DFT results

Within GGA-PBE, KScZr2O6 [P4/mmm, no. 123] (remark: without LO-TO splitting) is found to have a top zone-centre optical mode of 807 cm⁻¹.
ScLuAl2O6 [P-3m1] was studied in MACE-MPA-0 (machine-learned potential) (remark: without LO-TO splitting), where its top zone-centre optical mode equals 775 cm⁻¹.
Within PET-OMat-S (machine-learned potential), Sn2Sc2Se5 [Cm, no. 8] (remark: without LO-TO splitting) is found to have a top zone-centre optical mode of 231 cm⁻¹.
Within GGA-PBEsol, Lu2InGaO6 [R3, no. 146] (remark: without LO-TO splitting) is found to have a top zone-centre optical mode of 611 cm⁻¹.
zinc-blende InAs [F-43m] was studied in MACE-MPA-0 (machine-learned potential) (remark: without LO-TO splitting), where its top zone-centre optical mode equals 206 cm⁻¹. As measured, it has a highest zone-centre phonon of 217.4 cm⁻¹ (zincblende, 300 K, polarized micro-Raman).
LaAl2BO6 [R32] was studied in MACE-MPA-0 (machine-learned potential) (remark: without LO-TO splitting), where its top zone-centre optical mode equals 890 cm⁻¹.
Ruddlesden-Popper Sr2SnO4 [I4/mmm, no. 139] (biaxial ε_∥ = +2.4%, (100) plane) was studied in SevenNet-0 (machine-learned potential) (remark: without LO-TO splitting), where its top zone-centre optical mode equals 687 cm⁻¹.
Within MACE-MPA-0 (machine-learned potential), InGa2As2Sb [P3m1] (remark: without LO-TO splitting) is found to have a top zone-centre optical mode of 230 cm⁻¹.
Within MACE-MPA-0 (machine-learned potential), rock-salt CrN [Fm-3m, no. 225] (remark: not the ground state; without LO-TO splitting) is found to have a top zone-centre optical mode of 223 cm⁻¹. As measured, CrN (Fm-3m) has a highest zone-centre phonon of 403 cm⁻¹ (film, 300 K, far-infrared ellipsometry).
Within MACE-MPA-0 (machine-learned potential), VW2Mo3C6 [P3m1, no. 156] (remark: without LO-TO splitting) is found to have a top zone-centre optical mode of 651 cm⁻¹.
Within GGA-PBEsol, LuInGa2O6 [P-3m1] (-2% biaxial strain in the (0001) plane) (remark: without LO-TO splitting) is found to have a top zone-centre optical mode of 674 cm⁻¹.
Within GGA-PBE, vacancy-ordered double perovskite Rb2SnCl6 [Fm-3m, no. 225] (remark: without LO-TO splitting) is found to have a top zone-centre optical mode of 286 cm⁻¹. In the lab, it shows a highest zone-centre phonon of 318 cm⁻¹ (at room temperature, by Raman spectroscopy, on small crystals).
A two-dimensional (2D) nanosheet of PdTe2 (-2% in-plane biaxial strain) was studied in r²SCAN (remark: without LO-TO splitting), where its top zone-centre optical mode equals 222 cm⁻¹.
1T-PtSe2 [P-3m1] was studied in optB88-vdW (remark: without LO-TO splitting), where its top zone-centre optical mode equals 213 cm⁻¹.
cubic PbHfO3 [Pm-3m] (started as Pmmm) was studied in GGA-PBEsol (remark: without LO-TO splitting), where its top zone-centre optical mode equals 580 cm⁻¹.
Within PBE+D3(BJ), 2H-WSe2 (-1.5% [0001] uniaxial strain) (remark: without LO-TO splitting) is found to have a top zone-centre optical mode of 307 cm⁻¹. In experiments on unstrained WSe2 (P63/mmc), the highest zone-centre phonon is 310 cm⁻¹ (resonant Raman scattering).